Simulation summary

## LaNi₂AsN in Cmcm, [001]–[010] shear strain: +4.5%
LAK results
calculated E_gap: 0.00 eV
measured: unstrained LaNi2AsN (Cmcm): band gap 0 eV (metallic, no gap)

## TiLi in P4/nmm
PBEsol results
elastic constant C13: 24.68 GPa
elastic constant C33: 34.12 GPa
elastic constant C44: 13.97 GPa
Poisson's ratio from the Hill-averaged bulk and shear moduli: 0.299
polycrystalline longitudinal sound velocity: 4.745 km s⁻¹
transverse wave speed cT in a polycrystalline solid: 2.542 km s⁻¹

## BNH₅Cl in Cmc2₁
HSE06+D3 results
strong-absorption onset (α = 10 μm⁻¹): 8.020 eV
reflectivity at 589 nm: 5.111 %
real refractive index (589 nm): 1.584
extinction coefficient at 589 nm: 0.000
real refractive index (193 nm): 1.762
extinction coefficient at 193 nm: 0.000

## Cr₃Fe in Cmcm, -2.4% equibiaxial strain in (001)
PBEsol results
spin polarization near the Fermi level: 49.75 %
largest local spin magnetic moment μ_spin: 1.043 Bohr magnetons
strain energy: 19.92 meV per atom
average in-plane stress (tensile positive): -12.38 GPa

## Pd₂CuSn in P4/mmm, P = 6 GPa
r²SCAN results
density of states within about 0.2 eV of the Fermi energy: 0.372 states/eV per atom
Fermi velocity averaged over the Fermi surface: 7.333 10⁵ m/s

## BrI in Cmcm, starting from the Cmcm structure
r²SCAN+D3(BJ) results
calculated minimum direct energy gap: 1.583 eV

## Fe₄Ni₅ in I4/m
r²SCAN results
cell volume per atom: 11.2 A^3/atom

## Ni3Pd3InSn in Pm, +2% biaxial strain in the (010) plane
PBEsol results
density of states within about 0.2 eV of the Fermi energy: 0.735 states/eV per atom
strain energy: 9.052 meV per atom
average in-plane stress (tensile positive): 4.988 GPa

## IrCu₄Al₅ in P4/mmm
r²SCAN+rVV10 results
cell volume per atom: 13.0 A^3/atom

## Cu₁₂Ga₃Ge in Fmm2, +1% equibiaxial strain in (100), other strain components zero
PBEsol results
calculated E_gap: 0.00 eV

## CoGaB₂O₆ in R3̄, spin-polarized, FM
HSE06 results
calculated E_gap: 2.42 eV

## MgHg5Te6 in P3m1, +0.5% uniaxial strain along [11-20]
PBEsol results
strain energy: 0.077 meV per atom
applied uniaxial stress (σ > 0 for tension): 0.159 GPa

## Be₄RuGe in F4̄3m
r²SCAN results
cell volume per atom: 9.5 A^3/atom

## PrNiGe in P6₃/mmc
PET-OMat-S (machine-learned potential) results
remark: doubtful: it relaxed to a cell whose proportions differ from the given one's by over 8%
cell volume per atom: 20.7 A^3/atom

## Y3Lu3Ta2O14 in C2
PBEsol results
cell volume per atom: 12.9 A^3/atom

## Fe₄ZnGa₃ in R3̄m, uniaxial [11̄00] strain of -2.4%
PBEsol+DMFT results
largest long-lived d-shell local moment in the paramagnetic state: 1.038 Bohr magnetons
largest instantaneous d-electron local moment: 1.930 Bohr magnetons
quasi-particle mass in units of the bare band mass: 2.198

## BaVI₄ in P2/m
r²SCAN+rVV10 results
magnetization M: 0.50 μB per atom

## CaLiAs in P6̄m2
HSE06 results
calculated minimum direct energy gap: 1.819 eV

## Ca2Sn4Se3S3 in P2/m
r²SCAN results
cell volume per atom: 25.9 A^3/atom

## CdZnSe₂ in P3m1, -1.2% equibiaxial strain in (0001)
Stillinger-Weber (force field) results
cell volume per atom: 24.7 A^3/atom

## Sc₂InAlN₄ in P4mm
PET-OMat-S (machine-learned potential) results
heat of formation: -1.12 eV atom⁻¹

## VMn₃Se₆ in R3̄
SevenNet-0 (machine-learned potential) results
heat of formation: -0.46 eV atom⁻¹

## CaPdSnGe in R3m, same cell size and shape as CaPdGaGe
PBEsol results
density of states within about 0.2 eV of the Fermi energy: 0.418 states/eV per atom
Fermi velocity averaged over the Fermi surface: 5.471 10⁵ m/s

## YScN₂ in C2/m
r²SCAN results
ρ: 5.130 g cm⁻³
avg. NN distance rNN: 2.302 Å
lattice parameter a: 5.772 Å
unit-cell edge length b: 10.02 Å
lattice constant c: 5.754 Å
lattice angle β of the conventional cell: 109.1 °

## Rb₂NaNF₆ in Fm3̄m
HSE06 results
calculated minimum direct energy gap: 4.342 eV
hole effective mass (harmonic mean over directions): 6.296 m_e

## A15 Nb₃Al in Pm3̄n, [001] axis strained by -1.5%, remaining dimensions unchanged
PET-MAD-S 1.6 (machine-learned potential) results
strain energy: 2.449 meV per atom
applied uniaxial stress (σ > 0 for tension): -3.039 GPa

## SnGeSi₃ in C2/m
r²SCAN results
hole effective mass (harmonic mean over directions): 0.155 m_e

## Nb8Sn3AuC4 in Imm2, at 1.5 GPa
PBEsol results
cell volume per atom: 15.2 A^3/atom

## MgIn₂N in P6₃/mmc
SevenNet-0 (machine-learned potential) results
remark: without LO-TO splitting
highest Γ-point phonon frequency: 123 cm-1

## CaPb₂Te₃ in Immm, same cell size and shape as CaSn₂Te₃
GLLB-SC results
electron effective mass m*: 0.18 m_e

## CaNb₂O₆ in P4/mmm
r²SCAN results
heat of formation: -3.11 eV atom⁻¹
measured: CaNb2O6 (Pbcn): formation enthalpy -3.068 eV/atom (powder, 298.15 K)

## PbHg₃S₂Se₂ in Fmm2
PBEsol results
transverse wave speed cT in a polycrystalline solid: 0.863 km s⁻¹
Debye temperature from elastic constants: 95.01 K